Formula, Space group, experiment, Method, Result
moissanite-6H (silicon carbide), -, "bulk modulus 230.2 GPa (6H, pressure derivative fixed at 4, XRD)", GFN1-xTB (tight binding), incompressibility 204 GPa
AuBr3Na, C2/m, -, DFT-HSE06, theoretical band-gap energy 0.85 eV
Mo3N4Nb, P-3m1, -, AM05+SOC, N(E) within ~0.2 eV of EF 0.458 states/eV per atom
MgV2O6, Fm-3m, MgV2O6 (C2/m): volume 11.28 Å³/atom (diffraction), DFT-PBE, V/N 11.3 A^3/atom